{"compound": "CrC4", "space_group": "P4/mnc, #128", "method": "SCAN+rVV10", "density of states N(E) averaged over approximately EF ± 0.4 eV [states/eV per atom]": 0.298, "spin polarisation near the Fermi level [%]": 45.98, "largest on-site spin moment [μB]": 2.935}
{"compound": "LaYIr4", "space_group": "F-43m, #216", "method": "r2SCAN", "remark": "doubtful: the average over energy may be far from the value at the Fermi level itself, and can even change the other way", "density of states N(E) averaged over approximately EF ± 0.2 eV [states/eV per atom]": 0.577}
{"compound": "NbPt", "space_group": "Pmma, #51", "method": "PBEsol", "lowest zone-centre optic mode frequency (negative when imaginary) [cm-1]": 89.71}
{"compound": "NaBC", "space_group": "P63/mmc, #194", "system": "(0001)-plane biaxial strain: -1.5%", "method": "r²SCANh", "computed Eg (direct) [eV]": 1.753}
{"compound": "Ag3SO4F", "space_group": "P-43m, #215", "method": "r²SCAN+D4", "remark": "without LO-TO splitting", "top zone-centre optical mode [cm-1]": 1059}
{"compound": "MgSn5", "space_group": "R32", "method": "optPBE-vdW", "density of states N(E) averaged over approximately EF ± 0.2 eV [states/eV per atom]": 0.549}
{"compound": "Cd3Al3Bi3SeS2", "space_group": "Cm", "method": "HSE06", "E_f [eV/atom]": -0.44}
{"compound": "ordered Mg0.4Zn0.6O", "space_group": "Cm, #8", "method": "GW (G0W0 from HSE06)", "computed Eg (direct) [eV]": 4.091, "measured": "Mg0.4Zn0.6O (alloy, wurtzite, P63mc): optical gap 4.35 eV (film, 298 K, direct-gap plot, excitonic edge, barrier layer, optical transmittance)"}
{"compound": "RbAlPH", "space_group": "P63mc, #186", "system": "(0001)-plane biaxial strain: +1.5%", "method": "LDA", "lowest zone-centre optic mode frequency (negative when imaginary) [cm-1]": 66.58}
{"compound": "InPt2Si2", "space_group": "C2/m", "method": "r²SCAN+rVV10", "density of states N(E) averaged over approximately EF ± 0.2 eV [states/eV per atom]": 0.232}
{"compound": "AuAg3In2", "space_group": "Amm2, #38", "method": "MACE-MPA-0 (machine-learned potential)", "mean atomic volume [Å^3/atom]": 19.5}
{"compound": "KIrS2", "space_group": "P63/mmc, #194", "method": "r2SCAN", "volumetric mass density [g/cm3]": 6.112, "avg. NN distance rNN [angstrom]": 2.589, "lattice parameter a [angstrom]": 3.709, "length of lattice vector c [angstrom]": 13.48, "average distance from the K site to its 6 nearest neighbors [angstrom]": 3.104}
{"compound": "Cs2LaBiSe4", "space_group": "P2/m, #10", "method": "PBEsol+D3(BJ)", "E_f [eV/atom]": -1.29}
{"compound": "fcc Ag", "method": "SCC-DFTB (tight binding)", "mean atomic volume [Å^3/atom]": 19.3, "measured": "volume 16.87 Å³/atom (diffraction)"}
{"compound": "Si3Ge2Sn", "space_group": "P3m1, #156", "method": "HISS", "computed Eg (direct) [eV]": 0.580}
{"compound": "Ga2S5", "space_group": "I4/m, #87", "method": "r2SCAN", "remark": "doubtful", "directionally averaged hole effective mass (harmonic mean) [m0]": 0.846}